When zirconium tin nitride (Zr3SnN) in Pm-3m, no. 221 is calculated with r²SCAN, the volumetric mass density is 7.33 g/cm3, the energy above the lowest-energy combination of other phases is 207 meV per atom, the cohesive energy Ec is 5.96 eV/atom and the Fermi-level density of states is 1.32 per eV per atom.

We ran r²SCAN on a (001)-oriented surface of Ga3LiAs2Te2 in P-4m2, no. 115 and found that its ionization potential (IP) is 3.42 eV.

We ran r²SCAN on hafnium diphosphate (HfP2O7) in P21/c, no. 14 and found that its volumetric mass density is 3.96 g/cm3, its energy above the lowest-energy combination of other phases is -117 meV per atom and its cohesive energy Ec is 6.19 eV/atom. When HfP2O7 (Pa-3) is measured, the density is 4.278 g/cm³ (X-ray).

We ran r²SCAN on a (310)-oriented surface of potassium hexaboride (KB6) in Pm-3m, no. 221 and found that its work function φ is 3.51 eV.

When a (001)-oriented surface of GdCo4Sn6 intermetallic in I-42m, no. 121 is calculated with r²SCAN (remark: on (001), O next to Gd and Sn, H to Co and Gd), the r2SCAN energy of H2O fragments coadsorbed on neighboring sites is -1.31 eV.

We ran GGA-PBEsol on titanium cobalt silicide (TiCoSi) in Pnma, no. 62 and found that its bulk modulus B is 198 GPa.

When Ca3Ni4V(SO4)8 in C2/m is calculated with r2SCAN+U (remark: the magnetic order is undecided), the max. atomic moment is 2.36 Bohr magnetons, the saturation magnetization is 0.06 T and the min(E_non-FM) − EFM is -2 meV per magnetic atom.

When ScPdSi in Pnma is calculated with r2SCAN+rVV10, the ΔHf is -1.01 eV/atom.

We ran r²SCAN on Nb2Gd4Na2K2O13 in C2/c, no. 15 and found that its ΔHf is -3.09 eV/atom.

We ran r²SCAN on Ca2Zn17 in R-3m and found that its volumetric mass density is 6.59 g/cm3, its energy above the lowest-energy combination of other phases is 14 meV per atom, its cohesive energy Ec is 1.74 eV/atom and its Fermi-level density of states is 0.31 per eV per atom.

When the (100) surface of NbO in Pm-3m is calculated with RPBE, the H adsorption energy (RPBE) is -0.48 eV, the N adsorption energy (RPBE) is -1.60 eV and the DFT-RPBE ΔΔE_ads(H − N) is 1.12 eV.

We ran DFT-LDA on hafnium mercury nitride (Hf2HgN) in Cmcm, no. 63 and found that its shear modulus G is 85 GPa and its tensile modulus is 221 GPa.

We ran r²SCAN on barium bismuth tantalum oxide (Ba8Bi15TaO48) in P312, no. 149 and found that its atomic volume is 17.4 Å³/atom.

We ran r2SCAN+rVV10, against HSE06's band edges on an As atom occupying a Se lattice site in molybdenum rhenium selenide (MoRe2Se4) in P1, no. 1 and found that its energy separation between the deepest defect level and the nearest band edge is 0.49 eV, its energy of the defect's acceptor level (E_VBM = 0) is 0.49 eV, its classical capture barrier is 4.32 eV and its E_peak of the acceptor emission is 1.09 eV.

We ran HSE on β-Ga2O3 in C2/m and found that its theoretical band gap is 4.17 eV. In the lab, Ga2O3 (C2/m) shows a band gap of 4.6 eV (beta, monoclinic, powder, 300 K, diffuse reflectance).

When La9Co2Pb3 in P-3m1 is calculated with r²SCAN, the magnetization M is 0.00 μB/atom.

We ran r²SCAN on NiAl2 intermetallic in I4/mmm, no. 139 and found that its volumetric mass density is 4.19 g/cm3, its energy above the lowest-energy combination of other phases is 59 meV per atom, its cohesive energy Ec is 4.42 eV/atom and its Fermi-level density of states is 0.37 per eV per atom.

When iron monoxide (FeO) in C2/c, no. 15 is calculated with r2SCAN+U, the max. atomic moment is 3.39 Bohr magnetons, the saturation magnetization is 0.00 T and the min(E_non-FM) − EFM is -52 meV per magnetic atom. In experiments on FeO (Fm-3m), the ordered moment is 4.03 μB (for Fe, for the composition Fe₀.₉₉O, at 8 K, by neutron diffraction, on a powder).

When scandium zinc oxide (Sc3ZnO) in Pm-3m, no. 221 is calculated with r2SCAN+rVV10, the particle elongation (Gibbs–Wulff construction) is 1, the flatness of the Wulff polyhedron is 1, the area fraction of the dominant facet family in the Wulff shape is 45 %, the surface energy weighted by Wulff facet area fractions is 1.691 J/m2, the formation energy at a particle size of 5 nm is -1.329 eV/atom and the sphericity (Wulff construction) is 0.96.

We ran RPBE on a (311)-oriented surface of iron aluminum boride (FeAlB) in Pmma, no. 51 and found that its C adsorption energy (RPBE) is 1.52 eV.

We ran r²SCAN on titanium molybdenum carbide (Ti2MoC2) in C2/m, no. 12 and found that its ΔHf is -0.66 eV/atom.

We ran r2SCAN+rVV10 on a neutral Al vacancy in zinc aluminum telluride (Zn3Al2Te6) in R3, no. 146 (aluminum-rich environment) and found that its formation energy E_f is 3.52 eV.

We ran r²SCAN on ScFe10Si2 in C2/m and found that its max. atomic moment is 2.75 Bohr magnetons, its saturation magnetization is 1.70 T, its Fermi-level spin polarization magnitude is 21 % and its min(E_non-FM) − EFM is 153 meV per magnetic atom.

When a (112)-oriented surface of molybdenum iron boride (MoFe2B4) in Immm, no. 71 is calculated with r²SCAN (remark: on (112), next to B, Fe and Mo), the r2SCAN energy of N2 fragments coadsorbed on neighboring sites is -0.35 eV.